First-principles data

## Ti<sub>2</sub>CN (space group Pmmn, orthorhombic)
DFT-PBEsol results
heat of formation: -1.44 eV/atom

## silver lithium chloride (AgLiCl<sub>2</sub>) (space group R-3m, rhombohedral), (10-10) facet, 6.5 Å thick layer
DFT (r2SCAN) results
E<sub>vac</sub> − E<sub>CBM</sub>: 4.39 eV

## LiNiO2 (space group C2/m), (100) surface, 7.2 Å film
DFT-PBE results
net spin moment: 0.25 Bohr magnetons per atom

## IrRu intermetallic (space group C2/m, monoclinic)
PET-OMAD-S (machine-learned potential) results
average volume per atom: 13.7 Å³ per atom

## HfNiSi, (110) film, about 10 Å thick (on the ordered crystal's own axes), with V for the outermost Hf
DFT-PBEsol results
average distance from each atom to its closest neighbor: 2.359 Å
geometric thickness (center to center of the outermost atoms): 7.851 Å
nearest-neighbor distance between a substituted site and the rest of the film: 2.274 Å

## Al<sub>2</sub>CoRu intermetallic (space group P4/mmm, tetragonal)
DFT-PBE results
compression modulus: 191 GPa

## AgFeC<sub>2</sub>O<sub>6</sub> (space group R-3, rhombohedral), neutral carbon vacancy, 30-atom host supercell, chemical potentials taken from the elemental phases
DFT-PBE results
remark: not the ground state
formation energy E<sub>f</sub>: 4.81 eV

## TaNb<sub>3</sub>As<sub>2</sub>P<sub>2</sub> (space group Pmm2, orthorhombic), sulfur-for-phosphorus substitution (next to 6 Nb), x_S = 12.5%
r²SCAN+rVV10 results
electronic DOS in a window of about ±0.4 eV centered on the Fermi energy: 0.251 states/eV per atom

## iridium silver silicide (IrAgSi<sub>2</sub>) (space group Pmn2<sub>1</sub>, orthorhombic), (100) facet, 5.4 Å thick layer
DFT-PBEsol results
electronic DOS in a window of about ±0.2 eV centered on the Fermi energy: 0.395 states/eV per atom

## lithium carbide (LiC) (space group Immm, orthorhombic), (100) facet, 9.1 Å thick layer
DFT (LDA) results
remark: doubtful: it includes the strain energy of another functional's geometry
surface energy: 0.61 J/m2

## InGaP2N4O2 (space group P1)
SevenNet-l3i5 (machine-learned potential) results
compression modulus: 106 GPa

## MoSeTe (space group P-3m1)
rev-vdW-DF2 results
cell parameter a: 3.418 Å
c-axis length: 13.56 Å
mass density: 7.323 g cm⁻³
average distance from each atom to its closest neighbor: 2.610 Å
average layer-to-layer distance: 6.780 Å

## Ag5Pb2O6 (space group P-31m), Na substituting for Ag (3-fold site), 1 in 10
DFT (r2SCAN) results
substitution energy: -2.30 eV

## W<sub>4</sub>Ag intermetallic (space group I4/mmm, tetragonal)
EAM (force field) results
C<sub>44</sub>: 141.0 GPa

## beta-Ge<sub>3</sub>N<sub>4</sub> (space group P6<sub>3</sub>/m, hexagonal), neutral nitrogen vacancy (site 1 of 2), supercell size: 28 atoms
DFT-PBEsol results
average outward movement of the atoms coordinating the defect site: -0.109 Å
displacement d<sub>max</sub> of the most displaced host atom: 0.147 Å

## ordered HgSe<sub>0.75</sub>S<sub>0.25</sub> (space group P-43m, cubic)
revPBE results
largest normal-mode wavenumber at the simulation cell's Brillouin-zone center: 226.1 cm^-1
ΔE<sub>mix</sub> vs. F-43m HgS and F-43m HgSe: 3.478 meV/atom

## Al<sub>3</sub>P<sub>2</sub>As (space group P1, triclinic), neutral phosphorus vacancy (site 4 of 4), supercell size: 24 atoms
HSE06+D3(BJ) results
remark: doubtful
net spin magnetization integrated over the cell: 0.500 μ_B
maximum local spin moment: 0.058 μ_B

## CaCuP (space group P63/mmc), Hg substituting for Cu, 1 in 8
r²SCAN+SOC results
electronic DOS in a window of about ±0.4 eV centered on the Fermi energy: 0.268 states/eV per atom

## matlockite (PbFCl) (space group P4/nmm, tetragonal)
PBE+SOC results
calculated lowest direct bandgap: 3.126 eV
experiment: optical gap = 4.59 eV (single crystal, transmission edge)

## titanium nitride (TiN), (110) facet, 7.4 Å thick layer
DFT (LDA) results
electronic DOS in a window of about ±0.2 eV centered on the Fermi energy: 0.509 states/eV per atom

## ScBi<sub>3</sub>O<sub>4</sub>Se<sub>2</sub> (space group Amm2, orthorhombic)
DFT-PBE results
m<sub>e</sub>*: 0.52 mₑ

## Fe<sub>3</sub>Ni<sub>4</sub> intermetallic (space group R3m, rhombohedral)
EAM (force field) results
compression modulus: 148 GPa

## WGe2 (space group Immm), Ta substituting for W, under +0.8% of biaxial strain in the (100) plane, 1 in 9
SevenNet-0 (machine-learned potential) results
substitution energy: -0.46 eV

## Ba2SrCo3O6 (space group C2)
DFT (LDA) results
net spin moment: 0.74 Bohr magnetons per atom